Calculated properties

When cubic Li3NbTe4 [P-43m] is calculated with DFT-PBEsol, the hole effective mass (harmonic mean over directions) is 1.124 mₑ, the Voigt–Reuss–Hill shear modulus is 2.78 GPa, the E_VRH is 7.45 GPa, the elastic constant C11 is 20.27 GPa, the elastic constant C12 is 1.62 GPa and the elastic constant C44 is 0.84 GPa.
We ran DFT-PBE on monoclinic Sn2Si2GeC3 [Cm] and found that its atomic volume is 16.2 Å³/atom.
When the (10-10) face of ε-tantalum mononitride [P-62m] (film thickness 16.5 Å) is calculated with DFT-PBE (remark: doubtful: it includes the strain energy of another functional's geometry), the γ_surf is 2.67 J/m^2.
When orthorhombic ZrTiGe2Si2 [F222] is calculated with DFT-PBE, the formation energy is -0.48 eV atom⁻¹.
When Sn2Ge2TeSe3 [Cm] is calculated with PET-OMat-S (machine-learned potential), the formation energy is -0.29 eV atom⁻¹.
When the (010) surface of GaAl5P2As4 [Cm] (6.0 Å film) is calculated with RPBE, the CBM depth below vacuum is 4.76 eV.
When triclinic Cd4ZnHgSSe5 [P1] is calculated with DFT-PBE, the conduction-band effective mass is 0.05 mₑ.
We ran DFT (LDA) on a bromine-on-selenium substitution in a sheet of TaWS3Se (x_Br = 16.7%) (remark: doubtful) and found that its electron work function is 5.65 eV.
We ran DFT-PBEsol on a neutral vacancy on the mercury sublattice in trigonal CdHgZnTe3 [P3m1] (cell size N_atoms = 24) (remark: doubtful: the moment doesn't fit the electron count, so bands are partly filled on this k-mesh) and found that its calculated widest gap in the density of states around E_F is 0.461 eV and its calculated highest occupied to lowest unoccupied eigenvalue gap is 0.000 eV.
When NaLi5CdCl8 [Immm] is calculated with PBE+D3(BJ) (remark: doubtful: it includes the strain energy of another functional's geometry), the ΔE_mix vs. Fm-3m Na6CdCl8 and Fm-3m Li6CdCl8 is 9.158 meV/atom.
When the (001) surface of NiBi2 [C2/m] (5.5 Å film) is calculated with DFT-PBEsol, the electron work function is 4.08 eV.
We ran PET-OMat-S (machine-learned potential) on a neutral phosphorus-on-aluminum antisite defect (next to 3 As and 1 P) in trigonal Al3PAs2 [P3m1] (biaxially strained by +1.2% in the (0001) plane ({111} in cubic notation), cell of 24 atoms, elemental reference states) and found that its defect formation energy is 2.50 eV.
We ran DFT-PBE on Sr3CdIrO6 [R-3c] and found that its maximum site-projected spin moment is 0.526 μ_B.
When ilmenite LN is calculated with DFT-PBEsol, the elastic constant C44 is 21.68 GPa, the Voigt-Reuss-Hill Poisson ratio ν_VRH is 0.304, the polycrystalline longitudinal sound velocity is 5.644 km s⁻¹, the polycrystalline shear wave velocity is 2.994 km s⁻¹ and the Debye temperature derived from elastic moduli is 447.6 K. Experiment gives LiNbO3 (R3c) a Poisson's ratio of 0.25, a longitudinal speed of sound of 7.36 km/s (thickness mode of piezoelectric plate), a transverse speed of sound of 3.57 km/s and a Debye temperature of 560 K (calorimetric, approximate; same value from elastic constants).
We ran DFT-r2SCAN on monoclinic WMoSi4 [P21/m] and found that its near-Fermi-level density of states (DOS, window half-width ≈ 0.4 eV) is 0.095 states/eV per atom.
We ran PBE+D3(BJ) on a two-dimensional structure of γ-gallium(II) selenide (N = 4 layers) and found that its calculated minimum direct band gap is 1.123 eV. In the lab, GaSe (R3m) shows a band gap of 3.0 eV (film, doped, 2 layers, 77 K, Scanning tunnelling spectroscopy).
We ran DFT-PBE on tetragonal lutetium nickel borocarbide [I4/mmm] (remark: doubtful: it includes the strain energy of another functional's geometry) and found that its formation energy is -0.51 eV atom⁻¹.
When the (100) face of orthorhombic ruthenium diboride (film thickness 4.3 Å) is calculated with PET-OMAD-S (machine-learned potential), the γ_surf is 2.90 J/m^2.
We ran SevenNet-l3i5 (machine-learned potential) on orthorhombic NbMoIr2Si2 [Pmc21] and found that its formation energy is -0.72 eV atom⁻¹.
We ran DFT-r2SCAN on orthorhombic Ta2VC3 [Immm] and found that its near-Fermi-level density of states (DOS, window half-width ≈ 0.2 eV) is 0.410 states/eV per atom.
When a two-dimensional structure of 1T-tantalum(IV) sulfide (1L nanosheet) is calculated with DFT-PBE, the electron work function is 5.05 eV. Experiment gives TaS2 (P-3m1) a work function of 5.2 eV.
We ran DFT-PBE on CoFe2O4 [Fd-3m] and found that its atomic volume is 9.6 Å³/atom.
When a nitrogen-on-oxygen substitution (next to 1 Al and 2 Nb) in orthorhombic aluminium niobate [Cmmm] (on 1 of 16 sublattice sites) is calculated with DFT (LDA), the substitution energy is 5.01 eV.
We ran PBE+D3 on the (11-20) face of trigonal CdZnTe2 [P3m1] (film thickness 9.0 Å) (remark: doubtful: it includes the strain energy of another functional's geometry) and found that its γ_surf is 0.38 J/m^2.